First-principles data

Within a learned potential, harmonic, on a structure that the potential relaxed and DFT didn't, Mg5TeO6(TeO3)2 (space group P3) is found to have a minimum optical mode frequency at Γ from a machine-learning force field (MLFF, imaginary modes negative) of 70 cm^-1, a ML-potential frequency of the top Gamma-point phonon excluding the LO shift of 835 cm^-1, a lowest cell-doubling zone-boundary phonon frequency (MLIP, imaginary modes shown as negative) of 17 cm^-1, a most negative phonon frequency (MLIP, 0 if no imaginary modes) of 0 cm^-1, a highest phonon wavenumber calculated with a machine-learning force field of 846 cm^-1 and a ⟨ωph⟩ (ML potential) of 400 cm^-1. K2NiF5 (space group P4/mmm) was studied in PET-OMat, harmonic (on a structure that the potential relaxed and DFT didn't), where its minimum optical mode frequency at Γ from a machine-learning force field (MLFF, imaginary modes negative) equals 83 cm^-1, its ML-potential frequency of the top Gamma-point phonon excluding the LO shift equals 559 cm^-1, its lowest cell-doubling zone-boundary phonon frequency (MLIP, imaginary modes shown as negative) equals 15 cm^-1, its most negative phonon frequency (MLIP, 0 if no imaginary modes) equals 0 cm^-1, its highest phonon wavenumber calculated with a machine-learning force field equals 593 cm^-1 and its ⟨ωph⟩ (ML potential) equals 232 cm^-1. Within PET-OMat, harmonic (on a structure that the potential relaxed and DFT didn't), Cu(NO3)2 (space group C2/c) is found to have a minimum optical mode frequency at Γ from a machine-learning force field (MLFF, imaginary modes negative) of 42 cm^-1, a ML-potential frequency of the top Gamma-point phonon excluding the LO shift of 1504 cm^-1, a lowest cell-doubling zone-boundary phonon frequency (MLIP, imaginary modes shown as negative) of -22 cm^-1, a most negative phonon frequency (MLIP, 0 if no imaginary modes) of -22 cm^-1 and a highest phonon wavenumber calculated with a machine-learning force field of 1523 cm^-1. Within PET-MAD, harmonic (on a structure that the potential relaxed and DFT didn't), trilead tetraoxide (Pb3O4) (space group Pbam) is found to have a minimum optical mode frequency at Γ from a machine-learning force field (MLFF, imaginary modes negative) of 41 cm^-1, a ML-potential frequency of the top Gamma-point phonon excluding the LO shift of 527 cm^-1, a lowest cell-doubling zone-boundary phonon frequency (MLIP, imaginary modes shown as negative) of 24 cm^-1, a most negative phonon frequency (MLIP, 0 if no imaginary modes) of 0 cm^-1, a highest phonon wavenumber calculated with a machine-learning force field of 532 cm^-1 and a ⟨ωph⟩ (ML potential) of 240 cm^-1. Experimentally, Pb3O4 (minium, P42/mbc) has a highest zone-centre phonon of 548 cm⁻¹ (powder, 295 K, micro-Raman). Within PET-OMat, harmonic (on a structure that the potential relaxed and DFT didn't), CeNb6Ru3 (space group C2/m) is found to have a minimum optical mode frequency at Γ from a machine-learning force field (MLFF, imaginary modes negative) of 48 cm^-1, a ML-potential frequency of the top Gamma-point phonon excluding the LO shift of 248 cm^-1, a lowest cell-doubling zone-boundary phonon frequency (MLIP, imaginary modes shown as negative) of 32 cm^-1, a most negative phonon frequency (MLIP, 0 if no imaginary modes) of 0 cm^-1, a highest phonon wavenumber calculated with a machine-learning force field of 248 cm^-1 and a ⟨ωph⟩ (ML potential) of 155 cm^-1. Within PET-OMat, harmonic (on a structure that the potential relaxed and DFT didn't), scheelite-type BaMoO4 (space group I41/a) is found to have a minimum optical mode frequency at Γ from a machine-learning force field (MLFF, imaginary modes negative) of 75 cm^-1, a ML-potential frequency of the top Gamma-point phonon excluding the LO shift of 823 cm^-1, a lowest cell-doubling zone-boundary phonon frequency (MLIP, imaginary modes shown as negative) of 47 cm^-1, a most negative phonon frequency (MLIP, 0 if no imaginary modes) of 0 cm^-1, a highest phonon wavenumber calculated with a machine-learning force field of 842 cm^-1 and a ⟨ωph⟩ (ML potential) of 317 cm^-1. Measurements on it find a highest zone-centre phonon of 892 cm⁻¹ (spontaneous Raman). calcium thioaluminate (CaAl2S4) (space group I-4) was studied in PET-MAD, harmonic (on a structure that the potential relaxed and DFT didn't), where its minimum optical mode frequency at Γ from a machine-learning force field (MLFF, imaginary modes negative) equals 99 cm^-1, its ML-potential frequency of the top Gamma-point phonon excluding the LO shift equals 469 cm^-1, its lowest cell-doubling zone-boundary phonon frequency (MLIP, imaginary modes shown as negative) equals -42 cm^-1, its most negative phonon frequency (MLIP, 0 if no imaginary modes) equals -48 cm^-1 and its highest phonon wavenumber calculated with a machine-learning force field equals 529 cm^-1. Within a learned potential, harmonic, on a structure that the potential relaxed and DFT didn't, NaCaP (space group F-43m) is found to have a minimum optical mode frequency at Γ from a machine-learning force field (MLFF, imaginary modes negative) of 207 cm^-1, a ML-potential frequency of the top Gamma-point phonon excluding the LO shift of 243 cm^-1, a lowest cell-doubling zone-boundary phonon frequency (MLIP, imaginary modes shown as negative) of 116 cm^-1, a most negative phonon frequency (MLIP, 0 if no imaginary modes) of 0 cm^-1, a highest phonon wavenumber calculated with a machine-learning force field of 313 cm^-1 and a ⟨ωph⟩ (ML potential) of 190 cm^-1. Within PET-OMat, harmonic (on a structure that the potential relaxed and DFT didn't), Mn5Cu8Sb (space group Cmmm) is found to have a minimum optical mode frequency at Γ from a machine-learning force field (MLFF, imaginary modes negative) of 81 cm^-1, a ML-potential frequency of the top Gamma-point phonon excluding the LO shift of 265 cm^-1, a lowest cell-doubling zone-boundary phonon frequency (MLIP, imaginary modes shown as negative) of 41 cm^-1, a most negative phonon frequency (MLIP, 0 if no imaginary modes) of 0 cm^-1, a highest phonon wavenumber calculated with a machine-learning force field of 266 cm^-1 and a ⟨ωph⟩ (ML potential) of 165 cm^-1. Cs2Ba8Te9 (space group R-3m) was studied in PET-MAD, harmonic (on a structure that the potential relaxed and DFT didn't), where its minimum optical mode frequency at Γ from a machine-learning force field (MLFF, imaginary modes negative) equals 15 cm^-1, its ML-potential frequency of the top Gamma-point phonon excluding the LO shift equals 131 cm^-1, its lowest cell-doubling zone-boundary phonon frequency (MLIP, imaginary modes shown as negative) equals 7 cm^-1, its most negative phonon frequency (MLIP, 0 if no imaginary modes) equals 0 cm^-1, its highest phonon wavenumber calculated with a machine-learning force field equals 131 cm^-1 and its ⟨ωph⟩ (ML potential) equals 76 cm^-1. CsHg2I5 (space group R32) (element: Cs) was studied in a learned potential, harmonic, on a structure that the potential relaxed and DFT didn't, where its minimum optical mode frequency at Γ from a machine-learning force field (MLFF, imaginary modes negative) equals -9 cm^-1, its ML-potential frequency of the top Gamma-point phonon excluding the LO shift equals 164 cm^-1, its lowest cell-doubling zone-boundary phonon frequency (MLIP, imaginary modes shown as negative) equals -6 cm^-1, its most negative phonon frequency (MLIP, 0 if no imaginary modes) equals -9 cm^-1 and its highest phonon wavenumber calculated with a machine-learning force field equals 169 cm^-1. Within a learned potential, harmonic, on a structure that the potential relaxed and DFT didn't, Sr2NdZn5 (space group Cmcm) is found to have a minimum optical mode frequency at Γ from a machine-learning force field (MLFF, imaginary modes negative) of 20 cm^-1, a ML-potential frequency of the top Gamma-point phonon excluding the LO shift of 169 cm^-1, a lowest cell-doubling zone-boundary phonon frequency (MLIP, imaginary modes shown as negative) of 16 cm^-1, a most negative phonon frequency (MLIP, 0 if no imaginary modes) of 0 cm^-1, a highest phonon wavenumber calculated with a machine-learning force field of 177 cm^-1 and a ⟨ωph⟩ (ML potential) of 103 cm^-1.